| Compound | Space group | Case | Functional | Remark | Result | lab value |
|---|---|---|---|---|---|---|
| HgTaNi2 | P4/mmm, No. 123 | - | r²SCAN | - | density 13.90 g/cm^3; mean nearest-neighbor separation 2.627 Å; cell parameter a 3.134 Å; c-axis lattice parameter 6.067 Å; ⟨dNN⟩ (Hg site, 14-fold coordination) 2.942 Å | - |
| BaSr5O6 | C2/m | - | rigid-ion Morse (force field) | - | GH 38.73 GPa; E_Hill 98.47 GPa; νH 0.271; speed of sound (longitudinal, polycrystalline) 4.839 km/s; speed of sound (shear waves, polycrystal) 2.711 km/s; Debye temperature (elastic) 345.1 K | - |
| FeCo2Rh | C2/m, No. 12 | - | PBEsol+DMFT | - | largest persistent d-electron local moment in the paramagnet 1.886 μB; largest instantaneous d-electron local moment 2.445 μB; quasi-particle mass in units of the bare band mass 2.723 | - |
| Rh3NiGa2 | P-3m1, No. 164 | - | r²SCAN | - | DOS near EF (about ±0.2 eV) 0.502 states/eV per atom; spin polarisation near the Fermi level -62.93 %; maximum local spin moment 1.019 μB | - |
| Au2Al3Zn | Pn-3m | - | HSE | doubtful | DOS near EF (about ±0.4 eV) 0.316 states/eV per atom | - |
| C4H12F4O2S2Ge2 | P-1, No. 2 | at 4.5 GPa | r²SCAN+rVV10 | - | electron effective mass m* 0.98 m₀ | - |
| Ti2GaC MAX phase | P63/mmc | - | r²SCAN | - | volume per atom 13.6 Å^3/atom | - |
| NbWCu2Al4 | C222, No. 21 | C222 configuration | HSE | - | DOS near EF (about ±0.4 eV) 0.415 states/eV per atom | - |
| HfRh2Al5 | Cm | - | HSE | - | formation energy -0.62 eV per atom | - |
| W2FeB2 | P4/mbm, No. 127 | under uniaxial strain of +0.5% in the [001] direction | PBEsol+SOC | - | total magnetic moment per atom 0.33 Bohr magnetons per atom | - |
| HfPt2Se5Te | P3m1, No. 156 | -1.5% (0001) biaxial strain | r²SCAN | doubtful: the average over energy may be far from the value at the Fermi level itself, and can even change the other way | DOS near EF (about ±0.2 eV) 0.103 states/eV per atom | - |
| Y4SiO8 | C2/m, No. 12 | - | r²SCAN | - | density 4.783 g/cm^3; mean nearest-neighbor separation 2.026 Å; cell parameter a 13.71 Å; cell length b 3.329 Å; c-axis lattice parameter 9.832 Å; lattice angle β of the conventional cell 127.7 ° | - |
| ordered PbGe0.25Si1.75 | P3m1, No. 156 | at 8 GPa | WC | - | DOS near EF (about ±0.4 eV) 0.296 states/eV per atom | - |
| Ba2CaTaSe6 | C2/m, No. 12 | - | r²SCAN | - | DOS near EF (about ±0.2 eV) 0.473 states/eV per atom | - |
| CH6F6N3As | R-3m, No. 166 | - | r²SCAN+D4 | - | theoretical smallest direct gap 4.149 eV | - |
| UPdAs2 | P4/nmm, No. 129 | - | LDA (VWN) | - | total magnetic moment per atom 0.00 Bohr magnetons per atom | - |
| ZnAl4Sb4Te | R3m, No. 160 | - | vdW-DF2 | doubtful: it includes the strain energy of another functional's geometry | formation energy -0.34 eV per atom | - |
| tantalum phosphide | I41md, No. 109 | - | rMGGAC | - | theoretical Eg 0.00 eV | band gap = 0 eV (metallic, no gap) |
| RuPd3 | Pm-3m, No. 221 | using the FePd3 cell parameters | r²SCAN | doubtful | average Fermi velocity 3.495 10⁵ m/s | - |
| Li3Y3Pd2PtSi3 | Cm, No. 8 | Cm configuration | GGA-PBEsol | - | theoretical Eg 0.75 eV | - |
| Y4BiTe3 | P2/c, No. 13 | - | GGA-PBEsol | - | DOS near EF (about ±0.4 eV) 0.502 states/eV per atom; ΔE vs. I4/mmm order 1.253 meV/atom | - |
| Sr3ZnO4 | Amm2, No. 38 | - | GGA-PBEsol | - | median optical transition energy 7.122 eV | - |
| MgCd3Zn2Se6 | Cm, No. 8 | - | AK13 | - | theoretical smallest direct gap 2.443 eV | - |
| 1T-hafnium ditelluride | - | strained +1.2% in shear between [11-20] and [0001] | rev-vdW-DF2 | - | DOS near EF (about ±0.2 eV) 0.293 states/eV per atom; average Fermi velocity 4.580 10⁵ m/s; total energy per atom referenced to zero strain 0.225 meV/atom; shear stress σs 0.204 GPa | - |